Simulation summary

orthorhombic Al$_{4}$P$_{2}$AsSb (Amm2); GGA-PBE; speed of sound (longitudinal, polycrystalline) 6.114 km/s; polycrystalline transverse sound velocity 3.495 km/s; Debye temperature (elastic) 402.9 K
cubic YHg (Pm$\bar{3}$m); PET-OMAD-S (machine-learned potential); speed of sound (longitudinal, polycrystalline) 3.241 km/s; polycrystalline transverse sound velocity 1.651 km/s; Debye temperature (elastic) 189.5 K
cubic ordered CdTe$_{0.25}$Se$_{0.75}$ (P$\bar{4}$3m), in the unit cell of Hg$_{4}$TeSe$_{3}$; PET-OMAD-S (machine-learned potential); speed of sound (longitudinal, polycrystalline) 3.388 km/s; polycrystalline transverse sound velocity 1.646 km/s; Debye temperature (elastic) 176.7 K
antifluorite Mg2Ge (Fm-3m); LDA; speed of sound (longitudinal, polycrystalline) 6.074 km/s; polycrystalline transverse sound velocity 3.825 km/s; Debye temperature (elastic) 456.6 K; vs experimental value: Debye temperature 363 K (300 K)
VFeSb (F-43m); PET-OMat-S (machine-learned potential); speed of sound (longitudinal, polycrystalline) 5.438 km/s; polycrystalline transverse sound velocity 2.791 km/s; Debye temperature (elastic) 368.2 K
zinc-blende Si$_{0.5}$Ge$_{0.5}$; LDA; speed of sound (longitudinal, polycrystalline) 6.383 km/s; polycrystalline transverse sound velocity 3.804 km/s; Debye temperature (elastic) 454.9 K
cubic V$_{3}$InN$_{4}$ (Pm$\bar{3}$m); MACE-MPA-0 (machine-learned potential) (remark: not the ground state); speed of sound (longitudinal, polycrystalline) 6.822 km/s; polycrystalline transverse sound velocity 3.100 km/s; Debye temperature (elastic) 479.2 K
AuCu3-type lanthanum tristannide; PET-MAD-S 1.6 (machine-learned potential); speed of sound (longitudinal, polycrystalline) 3.156 km/s; polycrystalline transverse sound velocity 1.651 km/s; Debye temperature (elastic) 182.8 K; vs experimental value: Debye temperature 205 K (calorimetric, experimental value quoted from Bucher et al.)
L10 NiFe (P4/mmm); LDA; speed of sound (longitudinal, polycrystalline) 6.635 km/s; polycrystalline transverse sound velocity 3.583 km/s; Debye temperature (elastic) 545.8 K; vs experimental value: NiFe (alloy, Fm-3m): Debye temperature 419 K (from elastic constants, from low-temperature single-crystal elastic constants)
cubic Rb$_{4}$VS$_{4}$ (P$\bar{4}$3m); MACE-MPA-0 (machine-learned potential); speed of sound (longitudinal, polycrystalline) 2.235 km/s; polycrystalline transverse sound velocity 1.215 km/s; Debye temperature (elastic) 126.4 K
face-centered cubic cobalt metal; EAM (force field); speed of sound (longitudinal, polycrystalline) 5.407 km/s; polycrystalline transverse sound velocity 2.615 km/s; Debye temperature (elastic) 391.5 K; vs experimental value: Debye temperature 410 K (cubic); Co (P63/mmc): longitudinal speed of sound 5.88 km/s (293 K), transverse speed of sound 3000 m/s
Al4P3As (Cm); GGA-PBE; speed of sound (longitudinal, polycrystalline) 7.223 km/s; polycrystalline transverse sound velocity 4.120 km/s; Debye temperature (elastic) 490.4 K
c-titanium disulphide; LDA; speed of sound (longitudinal, polycrystalline) 5.593 km/s; polycrystalline transverse sound velocity 3.153 km/s; Debye temperature (elastic) 399.0 K; vs experimental value: TiS2 (P-3m1): Debye temperature 234 K (calorimetric, from T^3 term, counting one atom per mole, low-temperature heat capacity)
cubic AgAl$_{5}$Se$_{8}$ (F$\bar{4}$3m); MACE-MPA-0+D3(BJ) (machine-learned potential); speed of sound (longitudinal, polycrystalline) 4.654 km/s; polycrystalline transverse sound velocity 2.098 km/s; Debye temperature (elastic) 253.8 K
cubic WRu$_{3}$ (Pm$\bar{3}$m), in the unit cell of NbRu$_{3}$; MACE-MPA-0 (machine-learned potential); speed of sound (longitudinal, polycrystalline) 6.109 km/s; polycrystalline transverse sound velocity 3.557 km/s; Debye temperature (elastic) 475.6 K
rock-salt stannous sulfide (Fm$\bar{3}$m); LDA; speed of sound (longitudinal, polycrystalline) 4.600 km/s; polycrystalline transverse sound velocity 2.597 km/s; Debye temperature (elastic) 301.2 K; vs experimental value: SnS (Pnma): longitudinal speed of sound 3715 m/s (ultrasonic pulse echo), transverse speed of sound 1701 m/s (ultrasonic pulse echo); SnS (orthorhombic layer, Pnma): Debye temperature 300 K (calorimetric, three-dimensional Debye fit over narrow temperature range)
FeSi-type RuSi (P213); PET-MAD-S 1.6 (machine-learned potential); speed of sound (longitudinal, polycrystalline) 5.589 km/s; polycrystalline transverse sound velocity 2.924 km/s; Debye temperature (elastic) 412.9 K
cubic NiSnSe (P2$_{1}$3); MACE-MPA-0 (machine-learned potential); speed of sound (longitudinal, polycrystalline) 4.311 km/s; polycrystalline transverse sound velocity 2.245 km/s; Debye temperature (elastic) 280.7 K
B2 AlNi, in the unit cell of AlCu; CHGNet 0.3.0 (machine-learned potential); speed of sound (longitudinal, polycrystalline) 4.921 km/s; polycrystalline transverse sound velocity 2.215 km/s; Debye temperature (elastic) 313.6 K
Pd (Fm-3m); CHGNet 0.3.0 (machine-learned potential); speed of sound (longitudinal, polycrystalline) 4.202 km/s; polycrystalline transverse sound velocity 1.635 km/s; Debye temperature (elastic) 221.6 K; vs experimental value: longitudinal speed of sound 4540 m/s, or 4.54 km/s (fcc, 293 K), transverse speed of sound 1900 m/s, or 1.9 km/s (fcc), Debye temperature 274 K (bulk value)
β-HgS (F-43m); r²SCAN; speed of sound (longitudinal, polycrystalline) 3.247 km/s; polycrystalline transverse sound velocity 1.409 km/s; Debye temperature (elastic) 159.6 K; vs experimental value: HgS (cinnabar, P3121): longitudinal speed of sound 2.4 km/s, transverse speed of sound 1.27 km/s; HgS (phase not stated): Debye temperature 152 K (calorimetric, extrapolated to 0 K)
skutterudite iridium triphosphide (Im$\bar{3}$); PET-OMat-S (machine-learned potential); speed of sound (longitudinal, polycrystalline) 6.625 km/s; polycrystalline transverse sound velocity 3.889 km/s; Debye temperature (elastic) 504.6 K
hexagonal manganese monotelluride (P6$_{3}$/mmc); LDA; speed of sound (longitudinal, polycrystalline) 3.618 km/s; polycrystalline transverse sound velocity 2.076 km/s; Debye temperature (elastic) 246.8 K; vs experimental value: MnTe (hexagonal, P63/mmc): longitudinal speed of sound 3.32 km/s (306 K, in 40 kOe magnetic field), transverse speed of sound 1.73 km/s (321 K, in 40 kOe magnetic field), Debye temperature 160 K
LiMgPdSn-type MnFeCoSi; MACE-MPA-0 (machine-learned potential); speed of sound (longitudinal, polycrystalline) 5.972 km/s; polycrystalline transverse sound velocity 3.292 km/s; Debye temperature (elastic) 491.2 K